First-principles data

Ti2BSn (space group P63/mmc, #194)
functional: PBEsol
lattice parameter a: 3.222 Å
c: 13.85 Å
ρ_calc: 6.009 g/cm3
nearest-neighbor distance averaged over all atoms: 2.384 Å

Al2SbBi (space group R3m, #160)
functional: PBEsol
lattice parameter a: 4.419 Å
c: 21.66 Å
ρ_calc: 5.231 g/cm3
nearest-neighbor distance averaged over all atoms: 2.689 Å

K5AgSe3 (space group P-62m, #189)
functional: PBEsol
lattice parameter a: 8.801 Å
c: 4.776 Å
ρ_calc: 2.800 g/cm3
nearest-neighbor distance averaged over all atoms: 2.953 Å

I-AuBr (space group I41/amd, #141), +1% biaxial strain in the (110) plane
functional: PBE+D3(BJ)
lattice parameter a: 7.005 Å
c: 9.163 Å
ρ_calc: 8.182 g/cm3
nearest-neighbor distance averaged over all atoms: 2.435 Å
shortest Br nearest-neighbour distance: 2.435 Å
largest Br–ligand distance in the first coordination shell: 2.435 Å
observed: unstrained AuBr (I41/amd): a = 6.94, c = 9.252 Å (diffraction); unstrained AuBr (phase not stated): density 7.9 g/cm³

W2As3 (space group C2/m), +1.6% uniaxial strain along [100]
functional: PBE
lattice parameter a: 13.70 Å
lattice parameter b: 3.276 Å
c: 9.770 Å
ρ_calc: 11.02 g/cm3
nearest-neighbor distance averaged over all atoms: 2.544 Å
shortest W nearest-neighbour distance: 2.548 Å
observed: W2As3 (C2/m): a = 13.322, b = 3.277, c = 9.593 Å (295 K, powder XRD, on the paper's own axes)

LaYCo4Au4As4 (space group Pm, #6)
functional: PBEsol
lattice parameter a: 7.502 Å
lattice parameter b: 3.754 Å
c: 8.368 Å
ρ_calc: 10.99 g/cm3
nearest-neighbor distance averaged over all atoms: 2.496 Å
lattice angle β of the conventional cell: 96.03 deg

In8AsPSb6 (space group Imm2, #44)
functional: r²SCAN
lattice parameter a: 9.074 Å
lattice parameter b: 9.087 Å
c: 12.86 Å
ρ_calc: 5.498 g/cm3
nearest-neighbor distance averaged over all atoms: 2.723 Å
shortest Sb nearest-neighbour distance: 2.787 Å

Nb3MoN4 (space group Pmm2, #25), +4.5% uniaxial strain along [010]
functional: r²SCAN
lattice parameter a: 2.916 Å
lattice parameter b: 5.974 Å
c: 5.030 Å
ρ_calc: 8.162 g/cm3
nearest-neighbor distance averaged over all atoms: 2.237 Å
shortest N nearest-neighbour distance: 2.228 Å

tetragonal Mo5Si3 (space group I4/mcm, #140), +1.5% biaxial strain in the (110) plane
functional: PBEsol
lattice parameter a: 9.636 Å
c: 4.943 Å
ρ_calc: 8.165 g/cm3
nearest-neighbor distance averaged over all atoms: 2.514 Å
shortest Mo nearest-neighbour distance: 2.469 Å
largest Mo–ligand distance in the first coordination shell: 3.265 Å
observed: unstrained Mo5Si3 (W5Si3 type, I4/mcm): a = 9.648, c = 4.913 Å; unstrained Mo5Si3 (tetragonal, I4/mcm): density 8.24 g/cm³

CaSmCoO4 (space group Cmc21)
functional: PBE+U
lattice parameter a: 5.231 Å
lattice parameter b: 11.76 Å
c: 5.412 Å

Ga4AsSb3 (space group Cm, #8), at 0.5 GPa
functional: r²SCAN
lattice parameter a: 14.06 Å
lattice parameter b: 4.252 Å
c: 7.352 Å
ρ_calc: 5.517 g/cm3
nearest-neighbor distance averaged over all atoms: 2.551 Å

Li2V3NbO8 (space group Cc)
functional: PBE+U
lattice parameter a: 6.016 Å
lattice parameter b: 10.41 Å
c: 9.755 Å
lattice angle β of the conventional cell: 90.30 deg

PbGeO2 (space group Cm, #8), at 0.5 GPa
functional: rev-vdW-DF2
lattice parameter a: 4.957 Å
lattice parameter b: 4.843 Å
c: 11.46 Å
ρ_calc: 7.534 g/cm3
nearest-neighbor distance averaged over all atoms: 2.001 Å
shortest Ge nearest-neighbour distance: 1.904 Å

Al3B3N5As (space group Cm, #8)
functional: PBEsol
lattice parameter a: 12.44 Å
lattice parameter b: 3.051 Å
c: 7.099 Å
ρ_calc: 3.413 g/cm3
nearest-neighbor distance averaged over all atoms: 1.642 Å
lattice angle β of the conventional cell: 111.1 deg

Cu3AsSe4 (space group I-42m)
functional: LDA
lattice parameter a: 5.483 Å
c: 10.86 Å
ρ_calc: 5.912 g/cm3
nearest-neighbor distance averaged over all atoms: 2.351 Å
shortest As nearest-neighbour distance: 2.454 Å
largest As–ligand distance in the first coordination shell: 2.454 Å
observed: a = 5.57, c = 10.957 Å (tetragonal, sphalerite-like), density 5.61 g/cm³

NiSi (space group Pmmn), +1.2% uniaxial strain along [010]
functional: PBEsol
lattice parameter a: 2.931 Å
lattice parameter b: 3.292 Å
c: 4.684 Å
ρ_calc: 6.377 g/cm3
nearest-neighbor distance averaged over all atoms: 2.337 Å
shortest Ni nearest-neighbour distance: 2.337 Å
observed: NiSi (Pmmn): a = 3.021 Å (synchrotron powder XRD, on the paper's own axes); unstrained NiSi (B31 (MnP type), Pnma): density 5.86 g/cm³

Ba3In2O5Cl2 (space group I4/mmm, #139)
functional: PBEsol
lattice parameter a: 4.234 Å
c: 24.78 Å
ρ_calc: 5.924 g/cm3
nearest-neighbor distance averaged over all atoms: 2.428 Å
observed: a = 4.236, c = 24.929 Å (diffraction)

Ag2GaAlS4 (space group C2, #5)
functional: PBE
lattice parameter a: 8.155 Å
lattice parameter b: 10.59 Å
c: 5.766 Å
ρ_calc: 4.157 g/cm3
nearest-neighbor distance averaged over all atoms: 2.360 Å

HfZrO4 (space group I41/a)
functional: PBEsol
lattice parameter a: 5.056 Å
c: 10.32 Å
ρ_calc: 8.399 g/cm3
nearest-neighbor distance averaged over all atoms: 2.070 Å

ZrSnS3Se (space group P3m1, #156)
functional: PBE+D3(BJ)
lattice parameter a: 3.673 Å
c: 11.75 Å
ρ_calc: 4.657 g/cm3
nearest-neighbor distance averaged over all atoms: 2.587 Å
shortest Se nearest-neighbour distance: 2.689 Å
largest Se–ligand distance in the first coordination shell: 2.689 Å

AuHgPbP2 (space group Cm)
functional: PBEsol
lattice parameter a: 11.29 Å
lattice parameter b: 3.235 Å
c: 12.55 Å
ρ_calc: 10.08 g/cm3
nearest-neighbor distance averaged over all atoms: 2.500 Å
lattice angle β of the conventional cell: 106.6 deg

PrCrNbO6 (space group C2)
functional: PBE+U
lattice parameter a: 11.20 Å
lattice parameter b: 8.834 Å
c: 5.262 Å
lattice angle β of the conventional cell: 115.3 deg

CoVO4 (space group Cmmm), -1% biaxial strain in the (010) plane
functional: PBEsol
lattice parameter a: 6.099 Å
lattice parameter b: 6.263 Å
c: 2.777 Å
ρ_calc: 5.444 g/cm3
nearest-neighbor distance averaged over all atoms: 1.848 Å
shortest V nearest-neighbour distance: 1.856 Å

ScHS2 (space group Cmc21, #36), +1.5% biaxial strain in the (010) plane
functional: PBE+D3(BJ)
lattice parameter a: 3.775 Å
lattice parameter b: 15.67 Å
c: 5.161 Å
ρ_calc: 2.395 g/cm3
nearest-neighbor distance averaged over all atoms: 1.966 Å
shortest S nearest-neighbour distance: 1.371 Å

Cr2W2O9 (space group Fddd, #70)
functional: PBE+U
lattice parameter a: 6.741 Å
lattice parameter b: 7.007 Å
c: 30.26 Å

HfTi2Ta3N6 (space group Pmm2, #25)
functional: PBE
lattice parameter a: 3.104 Å
lattice parameter b: 4.378 Å
c: 9.349 Å
ρ_calc: 11.78 g/cm3
nearest-neighbor distance averaged over all atoms: 2.174 Å

HfTiSi2C4 (space group P3m1, #156)
functional: PBE
lattice parameter a: 3.257 Å
c: 10.97 Å
ρ_calc: 5.447 g/cm3
nearest-neighbor distance averaged over all atoms: 1.962 Å
shortest Si nearest-neighbour distance: 1.905 Å
largest Si–ligand distance in the first coordination shell: 1.969 Å

TiNbO4 (space group I-4m2, #119)
functional: r²SCAN
lattice parameter a: 3.906 Å
c: 9.759 Å
ρ_calc: 4.569 g/cm3
nearest-neighbor distance averaged over all atoms: 1.997 Å
shortest Ti nearest-neighbour distance: 2.000 Å
largest Ti–ligand distance in the first coordination shell: 2.031 Å

BaCa3Mn4F16 (space group Cm, #8)
functional: PBE+U
lattice parameter a: 19.34 Å
lattice parameter b: 4.099 Å
c: 11.18 Å
lattice angle β of the conventional cell: 124.9 deg

thiospinel FeNi2S4
functional: PBEsol
lattice parameter a: 9.244 Å
ρ_calc: 5.070 g/cm3
nearest-neighbor distance averaged over all atoms: 2.135 Å
shortest Fe nearest-neighbour distance: 2.083 Å
largest Fe–ligand distance in the first coordination shell: 2.083 Å
observed: a = 9.464 Å (violarite, spinel type, 298 K, X-ray diffraction), density 4.725 g/cm³ (violarite, spinel type, 298 K, X-ray diffraction)

W4SeTe7 (space group P3m1, #156), -2% uniaxial strain along [1-100]
functional: rev-vdW-DF2
lattice parameter a: 3.456 Å
c: 28.09 Å
ρ_calc: 9.643 g/cm3
nearest-neighbor distance averaged over all atoms: 2.693 Å
shortest Te nearest-neighbour distance: 2.718 Å
largest Te–ligand distance in the first coordination shell: 2.739 Å

Ta2Al3C4 (space group P63/mmc, #194)
functional: r²SCAN
lattice parameter a: 3.282 Å
c: 21.50 Å
ρ_calc: 8.130 g/cm3
nearest-neighbor distance averaged over all atoms: 2.051 Å
shortest Ta nearest-neighbour distance: 2.206 Å
largest Ta–ligand distance in the first coordination shell: 2.445 Å